Computed values

When chalcopyrite AgGaS2 [I-42d] (+1.6% biaxial strain in the (100) plane) is calculated with HSE06 hybrid DFT, the V/N is 22.0 A^3/atom. In experiments on unstrained AgGaS2 (I-42d), the volume is 21.30 Å³/atom (diffraction).